Calculated properties

rev-vdW-DF2 predicts that TaPtAs2Br2 (Pm) (uniaxial [010] strain of -0.5%) has a theoretical energy band gap of 0.00 eV.

HSE03 gives a sheet of WMoSe4 (+2% biaxial strain in its plane) a valence band maximum below the vacuum level of 5.59 eV.

MEAM (force field) gives Fe3Co2Ni (P4/mmm) ((001)-plane biaxial strain: -1.2%) a strain energy per atom of 0.851 meV per atom and a mean in-plane stress σ∥ (positive = tensile) of -0.909 GPa.

PBE predicts that L11 CoPt (uniaxial [0001] strain of -1.5%) has an electronic density of states near the Fermi level (within about 0.2 eV) of 1.030 states/eV per atom, an average Fermi velocity of 3.980 10⁵ m/s, a spin polarization ratio near the Fermi energy of -63.81 % and a largest on-site spin moment of 1.885 μ_B. In the lab, unstrained CoPt (CuAuI type, P4/mmm) shows an ordered moment of 1.6 μB (for Co, atomically ordered).

PBE predicts that Cu2ZnHfSe4 (I-42m) (remark: doubtful) has a hole conductivity effective mass (directional harmonic mean) of 2.400 m0.

PBEsol gives Sn2RuTaO6 (Fm-3m) a cell volume per atom of 12.5 Å³ per atom.

PBEsol gives In2Ga3YN6 (P3m1) ((0001)-plane biaxial strain: +0.75%) a lattice parameter a of 3.419 Å, a c of 16.49 Å, a ρ_calc of 6.085 g/cm³, a mean nearest-neighbor separation of 2.008 Å, a shortest bond length from Y to its first coordination sphere of 2.150 Å and a longest Y–neighbour distance in the first coordination sphere of 2.291 Å.

PBE predicts that Sr2RuFeO6 (P4/mmm) has a net magnetic moment μ of 0.44 μB/atom.

PBE+D3(BJ) predicts that SnWS3Se (P3m1) has a cell volume per atom of 20.1 Å³ per atom.

PBE+D3(BJ) predicts that lithium indate (LiInO2) (P4/nmm) ((001)-plane biaxial strain: +0.75%) has a (001) out-of-plane strain of -0.493 %.

r2SCAN gives In5Ga3Te8 (C2) an E_form of -0.36 eV per atom.

PBE predicts that cadmium diphosphide (CdP2) (I4122) has an E_form of -0.13 eV per atom.

PBE predicts that an ultrathin sheet of WSSe (remark: doubtful) has an E_vac − E_CBM of 3.95 eV.

PBE gives GST-225 (Ge2Sb2Te5) (Cm) (uniaxial [001] strain of +3%, laterally clamped) (remark: doubtful: the gap is so narrow that the bands may be crossed or inverted) a theoretical smallest valence-to-conduction band gap at the same k-point of 0.182 eV. As measured, unstrained Ge2Sb2Te5 (alloy, P-3m1) has an optical gap of 0.5 eV (optical absorption edge).

HSE06 predicts that plattnerite (lead(IV) oxide) has a theoretical energy band gap of 0.00 eV. Experimentally, it has an optical gap of 1.7 eV (β).

PET-OMat-S (machine-learned potential) predicts that TiAl (P-6m2) (+2% biaxial strain in the (0001) plane) has a lowest optical phonon frequency at Γ (imaginary shown as negative) of 181.5 cm⁻¹.

PBEsol predicts that MgInAlO4 (R3m) has a lattice parameter a of 3.281 Å, a c of 25.16 Å, a ρ_calc of 4.887 g/cm³, a mean nearest-neighbor separation of 1.944 Å, a shortest bond length from O to its first coordination sphere of 1.861 Å and a longest O–neighbour distance in the first coordination sphere of 2.174 Å.

rev-vdW-DF2 gives V2WMoS8 (P-6m2) an E_form of -1.02 eV per atom.

PBEsol gives InGaPSb (R3m) a lattice parameter a of 4.213 Å, a c of 21.13 Å, a ρ_calc of 5.174 g/cm³, a mean nearest-neighbor separation of 2.552 Å, a shortest bond length from Ga to its first coordination sphere of 2.513 Å and a longest Ga–neighbour distance in the first coordination sphere of 2.648 Å.

PBE gives Bi2O3 (Fdd2) a ρ_calc of 8.333 g/cm³, a c of 3.743 Å and a mean distance between the bismuth site and the 4 closest atoms of 2.291 Å. In experiments on Bi2O3 (α, P21/c), the density is 9.4 g/cm³ (X-ray density).

PBE gives Sc6Mn6OsGa16 (Immm) a cell volume per atom of 16.5 Å³ per atom.

PET-MAD-S 1.6 (machine-learned potential) predicts that VWN2 (Pmm2) (at 2.5 GPa) has a cell volume per atom of 9.3 Å³ per atom.

WC predicts that Al3BP2As2 (Pmm2) has a theoretical smallest valence-to-conduction band gap at the same k-point of 0.613 eV.

AM05 gives Ba2ZrTiO6 (P4/mmm) (-2.4% biaxial strain in the (110) plane, other dimensions held) a theoretical energy band gap of 2.17 eV. Measurements on unstrained Ba2ZrTiO6 (alloy, Pm-3m) find a band gap of 3.3 eV (diffuse reflectance).

PET-OMat-S+D3(BJ) (machine-learned potential) gives Bi2In4SeTe8 (Cm) a shear modulus (VRH average) of 12.31 GPa, an E_Hill of 33.11 GPa and an isotropic Poisson ratio (VRH) of 0.345.

HSE06@PBE predicts that caustic soda (NaOH) (Pbcm) ((010)-plane biaxial strain: +0.75%) has a theoretical smallest valence-to-conduction band gap at the same k-point of 5.165 eV.

r2SCAN+rVV10 gives Ga2Al4N3Sb3 (P3m1) an electronic density of states near the Fermi level (within about 0.4 eV) of 0.266 states/eV per atom.

MACE-MPA-0 (machine-learned potential) gives Na3AgO (Pm-3m) a shear modulus (VRH average) of 18.54 GPa, an E_Hill of 46.54 GPa, an elastic stiffness constant C11 of 56.90 GPa, an elastic stiffness constant C12 of 19.06 GPa, an elastic stiffness constant C44 of 18.29 GPa and an isotropic Poisson ratio (VRH) of 0.255.

PBEsol predicts that trizinc diarsenide (Zn3As2) (Pn-3m) (at 4 GPa) (remark: doubtful) has an electronic density of states near the Fermi level (within about 0.2 eV) of 0.157 states/eV per atom.

PBEsol predicts that MnTi2SnO6 (R3) ((0001)-plane biaxial strain: +1%) has a cell volume per atom of 11.5 Å³ per atom.

PBE+D3(BJ) predicts that t-tellurium ((0001)-plane biaxial strain: +1.2%) has a lowest optical phonon frequency at Γ (imaginary shown as negative) of 83.23 cm⁻¹.

PBEsol gives HfSeN2S (I-4m2) an electronic density of states near the Fermi level (within about 0.2 eV) of 0.546 states/eV per atom.